Simulation summary

We ran PBEsol+D3(BJ) on orthorhombic Cd4SeTe3 [Pmm2, No. 25] and found that its calculated bandgap is 0.52 eV.
We ran HSE on Zn5S4Te [R3m] and found that its calculated bandgap is 1.16 eV.
We ran GGA-PBEsol on monoclinic NbTa3O10 [Pm, No. 6] and found that its calculated bandgap is 1.73 eV.
We ran HSE on hexagonal GaInAl2O6 [P-6m2, No. 187] and found that its calculated bandgap is 3.35 eV.
We ran GGA-PBEsol on Sr2HfPbO6 [Fm-3m] and found that its calculated bandgap is 2.59 eV.
We ran GW (G0W0@PBE) on 2H-WSe2 [P63/mmc] and found that its calculated bandgap is 1.35 eV. In experiments on WSe2 (P63/mmc), the band gap is 1.2 eV (n-type).
When rhombohedral MoNbTaP3 [R3, No. 146] is calculated with GGA-PBE, the calculated bandgap is 0.00 eV.
We ran r²SCAN+D4 on trigonal Ga2TeSe [P3m1, No. 156] (at a pressure of 8 GPa) and found that its calculated bandgap is 0.26 eV. In experiments on GaTe0.5Se0.5 (alloy, monoclinic, C2/m), the band gap is 1.8 eV (nanostructure, photoluminescence).
When orthorhombic MoW2Si6 [C222, No. 21] (under biaxial strain of -2% in the (010) plane) is calculated with HSE03 (remark: doubtful: so small a gap may close between the k-points), the calculated bandgap is 0.05 eV.
When orthorhombic B3N2P [Imm2, No. 44] ([001], [100] shear strain component = +3%) is calculated with HSE06@PBE, the calculated bandgap is 1.67 eV.
When trigonal Nb2ZrN3 [P-3m1, No. 164] is calculated with GGA-PBEsol, the calculated bandgap is 0.00 eV.
When W5Mo2 [Fmmm] (+2.4% uniaxial strain along [010]) is calculated with vdW-DF2, the calculated bandgap is 0.00 eV.
We ran HSE06@PBE on tetragonal NbTaK2O6 [P4mm, No. 99] (under biaxial strain of +1.6% in the (001) plane) and found that its calculated bandgap is 3.37 eV. Measurements on unstrained KTa0.5Nb0.5O3 (alloy) find a band gap of 3.6 eV.
We ran LDA on cubic BiTiBaNaO6 [F-43m, No. 216] (at a pressure of 12 GPa) and found that its calculated bandgap is 1.55 eV.
When hexagonal BaCl2 (barium chloride) [P-62m, No. 189] (uniaxial [0001] strain of -3%) is calculated with GW (G0W0@PBE), the calculated bandgap is 6.54 eV.
When monoclinic CuP2 (copper diphosphide) [P2_1/c, No. 14] ([010], [001] shear strain component = +2.25%) is calculated with PW91, the calculated bandgap is 0.82 eV. Experimentally, unstrained CuP2 (P21/c) has a band gap of 1.51 eV (optical absorption edge at room temperature).
When hexagonal NbZrN2 [P-6m2, No. 187] is calculated with r²SCAN+rVV10, the calculated bandgap is 0.00 eV.
We ran PBE+U on tetragonal TiZrBa2O6 [P4/mmm, No. 123] and found that its calculated bandgap is 2.63 eV. Measurements on TiZrBa2O6 (alloy, Pm-3m) find a band gap of 3.3 eV (diffuse reflectance).
When tetragonal TiPbO2S [P4mm, No. 99] (at a pressure of 5 GPa) is calculated with GGA-PBE, the calculated bandgap is 0.83 eV.
We ran WC on zinc-blende cadmium sulphide (uniaxial [001] strain of +1.5%) and found that its calculated bandgap is 0.94 eV. When unstrained CdS (sphalerite, F-43m) is measured, the band gap is 2.42 eV (298 K).
We ran LAK on orthorhombic Zn3Sn2O5 [Imm2, No. 44] and found that its calculated bandgap is 1.91 eV.
We ran PW91 on SrHF [F-43m] (on the lattice of BaHF) and found that its calculated bandgap is 4.45 eV.
We ran HSEsol on Y4Sc3AlN8 [P2/m] and found that its calculated bandgap is 0.97 eV.
When GePbCSn [P3m1] is calculated with LDA+SOC, the calculated bandgap is 0.00 eV.
When hexagonal gallium(III) phosphide (under biaxial strain of -1% in the (0001) plane) is calculated with PBE+D4, the calculated bandgap is 1.42 eV. In experiments on GaP (P63mc), the band gap is 2.19 eV (nanostructure, film, 10 K, photoluminescence excitation).
We ran PW91 on rhombohedral Cd2SeTe [R3m, No. 160] (under biaxial strain of -2.4% in the (0001) plane) (remark: doubtful: the gap is so narrow that the bands may be crossed or inverted) and found that its calculated bandgap is 0.05 eV.
We ran HSE06@PBE on hexagonal TaNaSeS [P-6m2, No. 187] and found that its calculated bandgap is 0.94 eV.
When trigonal Al3InN4 [P3m1, No. 156] is calculated with HSE06@PBE, the calculated bandgap is 2.33 eV.
When trigonal Al2NP [P3m1, No. 156] (-2.25% biaxial strain in (10-10), no Poisson relaxation) is calculated with HSE (remark: doubtful: the step to a band edge, which was taken from another method's bands, may not hold here), the calculated bandgap is 0.00 eV.
When tetragonal ZnMgCl4 [P-4m2, No. 115] is calculated with GW (G0W0@PBE), the calculated bandgap is 6.73 eV.
When tetragonal Ga2BiLaO6 [I-42m, No. 121] (fixed LaBiAl2O6 cell) is calculated with GGA-PBE, the calculated bandgap is 2.59 eV.
When KAs4O6I [P6/mmm] is calculated with GW (G0W0@PBE), the calculated bandgap is 4.18 eV.